| Compound | Symmetry | System | Theory | Remark | Result | experiment |
|---|---|---|---|---|---|---|
| Rh2Pd3 | R-3m | - | GGA-PBEsol | - | second-order elastic constant C33 390.6 GPa; second-order elastic constant C44 77.40 GPa; Poisson's ratio from the Hill-averaged bulk and shear moduli 0.332; longitudinal sound velocity vl (polycrystalline) 5.362 km/s; polycrystalline transverse sound velocity 2.692 km/s; Debye temperature from elastic constants 371.9 K | - |
| RbSb | P2_12_12_1 | (001)-oriented surface, d_slab = 12.7 Å | GGA-PBEsol | - | calculated bandgap 0.83 eV | bulk RbSb (P212121): band gap = 0.88 eV |
| AuCu4Si | C2/m | - | r2SCAN+SOC | - | N(E) within ~0.4 eV of EF 0.327 states/eV per atom | - |
| hexagonal K3Bi | P6_3/mmc | - | GGA-PBEsol | - | cell volume per atom 44.1 Å³/atom | volume = 45.17 Å³/atom (diffraction) |
| TlCrO2Cl2 | Pmm2 | - | r2SCAN+rVV10 | - | cell volume per atom 18.1 Å³/atom | - |
| VNiGa2 | P4/mmm | - | GGA-PBEsol | - | Debye temperature from elastic constants 409.4 K | - |
| Au2InGa2 | P6_3/mmc | neutral vacancy on the gold sublattice, 30-site supercell, all Δμ = 0 relative to the elemental phases | PBEsol+D3(BJ) | doubtful: it includes the strain energy of another functional's geometry | ΔEf 1.77 eV | - |
| ordered Ge0.125Si0.875 | C2/m | neutral silicon interstitial, 48-site supercell | HSE06 | doubtful | calculated widest DOS gap near the Fermi level EF 0.326 eV | - |
| Cu2SnTe3 | Imm2 | - | r²SCAN | - | heat of formation -0.17 eV atom⁻¹ | Cu2SnTe3 (phase not stated): formation enthalpy = -118.7 kJ/mol (298 K, EMF) |
| BaTiO3 | C222_1 | arsenic on the oxygen site (site 5 of 5), substitution level 1/18 | GGA-PBEsol | doubtful: the cell isn't fully relaxed | calculated widest DOS gap near the Fermi level EF 0.221 eV; calculated energy separation between the highest filled and lowest empty states 0.000 eV | undoped BaTiO3 (perovskite, P4mm): band gap = 3.3 eV (approximate) |
| Ba7Al4Ge9 | Fmm2 | neutral Ge vacancy (site 2 of 5), 40-atom cell, from the pure elements | PET-OMat-S (machine-learned potential) | - | ΔEf 1.38 eV | - |
| MgAl2O4 | Cmcm | zinc on the magnesium site, substitution level 1/6 | vdW-DF-cx | doubtful: it includes the strain energy of another functional's geometry | substitutional energy 2.67 eV | - |
| Y8As4P3S | R-3m | neutral vacancy on the yttrium sublattice (next to 3 As, 2 P and 1 S), 32-site supercell | r²SCAN | - | average nearest-neighbor outward relaxation at the defect site 0.041 angstrom; max. displacement of host atoms 0.097 angstrom | - |
| Hf4SeSTe6 | P3m1 | - | MACE-MPA-0+D3(BJ) (machine-learned potential) | - | heat of formation -0.98 eV atom⁻¹ | - |
| PdAuBi4 | P2_1/c | (010)-oriented surface, d_slab = 10.2 Å | r²SCAN | - | average distance from each atom to its closest neighbor 2.745 angstrom; film thickness measured between the outermost atomic centers 8.202 angstrom; separation of the closest pair of atoms 2.714 angstrom | - |
| Ca4MgTe5 | R-3m | - | rSCAN | - | direction-averaged hole mass mh (harmonic mean) 0.381 m_e | - |
| Ge3Si4C3 | Cm | neutral vacancy on the silicon sublattice (next to 2 C), 30-site supercell | r²SCAN | doubtful: a label or description may not fit the structure that was computed | N(E) within ~0.4 eV of EF 0.156 states/eV per atom | - |
| NbSn3S8 | P3m1 | antimony on the sulfur site (site 3 of 8), substitution level 1/24 | PBEsol+DMFT | - | max. instantaneous d moment 1.693 μB | - |
| In2GaP2As | P-3m1 | Sn substituting for As, 1 in 4 | WC | - | N(E) within ~0.4 eV of EF 0.425 states/eV per atom | - |
| ordered CdS0.2Te0.3Se0.5 | Pm | - | r²SCAN | - | cell volume per atom 30.0 Å³/atom | - |
| BaCuSn | P6_3/mmc | neutral vacancy on the barium sublattice, 24-site supercell, all Δμ = 0 relative to the elemental phases | r2SCAN+SOC | doubtful: it includes the strain energy of another functional's geometry | ΔEf 3.75 eV | - |
| HfTiN2Se | C2/m | - | r2SCAN-L | - | N(E) within ~0.4 eV of EF 0.086 states/eV per atom | - |
| MoAl5 | C2/c | yttrium on the molybdenum site, substitution level 1/6 | r²SCAN | - | lattice parameter along the a axis 8.592 angstrom; unit-cell edge length b 4.962 angstrom; unit-cell edge length c 9.289 angstrom; average of the 12 shortest interatomic distances from the doping site 2.894 angstrom; change in average atomic volume 3.594 % | - |
| Ba5Mg | C2/m | (100)-oriented surface, d_slab = 20.5 Å | MACE-MPA-0 (machine-learned potential) | - | surface energy σ 0.22 J/m² | - |
| V3Cu | Cmmm | (100)-oriented surface, d_slab = 9.2 Å | r²SCAN | - | average distance from each atom to its closest neighbor 2.431 angstrom; film thickness measured between the outermost atomic centers 7.609 angstrom; separation of the closest pair of atoms 2.407 angstrom | - |
| TaCo2Al5 | I4/mmm | (100)-oriented surface, d_slab = 3.9 Å | r²SCAN | - | surface energy σ 2.21 J/m² | - |
| Hf2Co4Ga3 | C2/m | (010) surface, 4.3 Å film | GGA-PBEsol | - | WF 4.23 eV | - |
| Mg2RuIn | P6_3/mmc | (0001)-oriented surface, d_slab = 12.5 Å | rMS-RPBEl | - | N(E) within ~0.2 eV of EF 0.710 states/eV per atom | - |
| Co3Zn | P-6m2 | (11-20)-oriented surface, d_slab = 7.5 Å | r2SCAN+rVV10 | doubtful: it includes the strain energy of another functional's geometry | surface energy σ 2.32 J/m² | - |
| TiSn3S7Se | R3m | aluminum on the tin site, substitution level 1/6 | r²SCAN | - | calculated widest DOS gap near the Fermi level EF 0.630 eV; calculated energy separation between the highest filled and lowest empty states 0.000 eV | - |
| TiCo3 | P63/mmc | (0001) surface, 6.2 Å film | PET-OMat-S (machine-learned potential) | - | surface energy σ 2.23 J/m² | - |
| NbCrN | P4/nmm | boron on the nitrogen site, substitution level 1/8 | vdW-DF3-opt1 | - | N(E) within ~0.4 eV of EF 0.415 states/eV per atom | - |